compound, symmetry, expt., functional, remark, result
ErCl3 (erbium trichloride), #12, -, HSE, 4f levels left out, computed minimum vertical gap between the valence and conduction bands 6.27 eV
Cl4Cs2O2W, #44, -, PBE0, -, computed minimum vertical gap between the valence and conduction bands 5.03 eV; computed band gap with SOC 4.96 eV; mass density 3.81 g cm⁻³
CuInS4Zn2, #82, -, HSE, -, computed minimum vertical gap between the valence and conduction bands 2.02 eV; mass density 4.38 g cm⁻³; energy relative to competing phases 2 meV/atom
InP (indium monophosphide), -, "band gap 1.35 eV (300 K), band gap 1.42 eV, density 4.79 g/cm³ (cubic)", HSE06+D3, -, computed minimum vertical gap between the valence and conduction bands 1.59 eV; computed band gap with SOC 1.56 eV; mass density 4.89 g cm⁻³; energy relative to competing phases -197 meV/atom
KBaCuO3, Pbca, -, r2SCAN+U, -, computed minimum vertical gap between the valence and conduction bands 1.72 eV
O8Sc4Ti, #8, -, r²SCAN, -, computed minimum vertical gap between the valence and conduction bands 3.64 eV
CaCl2 (calcium dichloride), #225, "CaCl2 (Pnnm): band gap 10.5 eV (single crystal, XPS and quantum yield); CaCl2 (hydrophilite, Pnnm): density 2.152 g/cm³ (given as specific gravity)", PBE0, -, computed minimum vertical gap between the valence and conduction bands 7.04 eV; mass density 2.43 g cm⁻³; energy relative to competing phases 51 meV/atom
LiBO2, Pnma, LiBO2 (P21/c): optical gap 7.56 eV (vacuum-UV transmission cutoff), r²SCAN, -, computed minimum vertical gap between the valence and conduction bands 5.82 eV
CsP3Rb4Sn, #14, -, HSE, -, computed minimum vertical gap between the valence and conduction bands 1.63 eV
SbSiSe3, P21/c, -, HSE06+D3, -, computed minimum vertical gap between the valence and conduction bands 2.01 eV; mass density 5.28 g cm⁻³; energy relative to competing phases 43 meV/atom
Ca5Ge2N6, #12, -, HSE, -, computed minimum vertical gap between the valence and conduction bands 3.39 eV
CaLiO6TaTi, #86, -, HSE, -, computed minimum vertical gap between the valence and conduction bands 4.03 eV; computed band gap with SOC 4.01 eV
AsBiO3, #11, -, HSE, -, computed minimum vertical gap between the valence and conduction bands 3.11 eV; mass density 7.23 g cm⁻³; energy relative to competing phases 55 meV/atom
zircon-type LuVO4, I41/amd, "band gap 3.8 eV (single crystal), density 6.266 g/cm³ (zircon-type, single crystal, 296 K, X-ray density, single-crystal X-ray diffraction)", HSE, -, computed minimum vertical gap between the valence and conduction bands 4.59 eV; mass density 6.26 g cm⁻³; energy relative to competing phases -192 meV/atom
MgS5Zn4, #156, -, HSE, -, computed minimum vertical gap between the valence and conduction bands 3.45 eV
K2BaTiO4, Pnma, -, HSE06+D3, -, computed minimum vertical gap between the valence and conduction bands 4.17 eV; computed band gap with SOC 3.78 eV; mass density 3.97 g cm⁻³; energy relative to competing phases 113 meV/atom
Ba3Bi3Sc, #12, -, HSE, -, computed minimum vertical gap between the valence and conduction bands 1.38 eV
Sc2O3 (scandium(III) oxide), #167, "Sc2O3 (cubic, Ia-3): band gap 6.0 eV", HSE, -, computed minimum vertical gap between the valence and conduction bands 6.18 eV
AsSc3Se3, #221, -, HSE, -, computed minimum vertical gap between the valence and conduction bands 0.24 eV
Bi2W2O9, Pbcn, Bi2W2O9 (aurivillius-like): band gap 3.0 eV, HSE, -, computed minimum vertical gap between the valence and conduction bands 3.64 eV; computed band gap with SOC 3.51 eV
BaSnTe2, #166, -, r²SCAN, -, computed minimum vertical gap between the valence and conduction bands 1.57 eV; computed band gap with SOC 1.38 eV
CuF4Li, #140, -, HSE, -, computed minimum vertical gap between the valence and conduction bands 3.72 eV
INbTe, #160, -, HSE, -, computed minimum vertical gap between the valence and conduction bands 1.09 eV
Ba7Cl2F12, #174, -, HSE, -, computed minimum vertical gap between the valence and conduction bands 7.60 eV